Simulation summary

high-temperature hexagonal barium monoaluminate by r2SCAN -> compression modulus 94 GPa
calcium metaantimonate in P6$_3$/mcm by r2SCAN -> compression modulus 110 GPa
HfCo$_2$Si$_2$ in I4/mmm by r2SCAN -> compression modulus 207 GPa
InGaTe2 in Pbca by r2SCAN -> compression modulus 16 GPa
Ag$_{15}$Pt$_2$Ir$_{15}$S$_{32}$ in P2/m by r2SCAN -> compression modulus 109 GPa
marcasite-type osmium ditelluride by r2SCAN+rVV10 -> compression modulus 135 GPa
Ba$_2$HfTaO$_6$ in Fm$\bar{3}$m by r2SCAN -> compression modulus 183 GPa
Ta2O5 in I41/amd by r2SCAN -> compression modulus 235 GPa
tantalum dioxyfluoride in R32 by r2SCAN -> compression modulus 107 GPa; vs experiment: TaO2F (Pm-3m): bulk modulus 36 GPa
ReOs$_3$Ir$_3$ in R3m by r2SCAN -> compression modulus 394 GPa
La$_{12}$Ru$_{36}$Si$_{23}$B in P$\bar{6}$m2 by r2SCAN -> compression modulus 184 GPa
nickel(II) orthosilicate in Pnma by r2SCAN -> compression modulus 165 GPa; vs experiment: bulk modulus 165 GPa (olivine, single crystal, 298 K, adiabatic)
Co7Si18 in R-3m by r2SCAN -> compression modulus 164 GPa
ZrWMo in Imma by PBEsol -> compression modulus 214 GPa
ZnGaIO$_6$ in P312 by r2SCAN+rVV10 -> compression modulus 210 GPa
PdCu$_3$ in P4/nmm by r2SCAN -> compression modulus 168 GPa
BN in P63mc by r2SCAN+D4 -> compression modulus 397 GPa; vs experiment: BN (F-43m): bulk modulus 377 GPa (synchrotron powder diffraction in a diamond anvil cell to 66 GPa)
MgMo$_2$O$_6$ in P4$_2$/mnm by r2SCAN+rVV10 -> compression modulus 190 GPa
CaPbV$_2$O$_8$ in C2/m by r2SCAN+U -> compression modulus 60 GPa
ScZr5ZnSb in C2 by r2SCAN+rVV10 -> compression modulus 98 GPa
Ba$_8$Pt$_3$P in R$\bar{3}$m by r2SCAN+rVV10 -> compression modulus 16 GPa
In$_3$TeSe$_3$ in R$\bar{3}$ by r2SCAN+rVV10 -> compression modulus 32 GPa
La$_2$Al$_2$O in Fd$\bar{3}$m by r2SCAN -> compression modulus 83 GPa
Ti$_2$TcAl in Pmma by PBEsol -> compression modulus 164 GPa
ordered Tl$_3$CdBr$_{1.5}$Cl$_{3.5}$ in Pm by r2SCAN+rVV10 -> compression modulus 25 GPa
HfMoSi$_2$N$_5$ in R3m by r2SCAN -> compression modulus 107 GPa
CsCuHfSe$_3$ in Pnma by r2SCAN+rVV10 -> compression modulus 39 GPa
Bi$_2$Mg$_4$O$_9$ in P$\bar{3}$c1 by r2SCAN -> compression modulus 141 GPa
Ba2LuGaSe5 in Cmc21 by r2SCAN -> compression modulus 39 GPa
Pr$_4$MgNi in F$\bar{4}$3m by r2SCAN -> compression modulus 43 GPa
cobalt(II) titanate in R$\bar{3}$ by r2SCAN+U -> compression modulus 194 GPa
K$_6$Ir$_2$O$_9$ in P2$_1$/c by r2SCAN -> compression modulus 34 GPa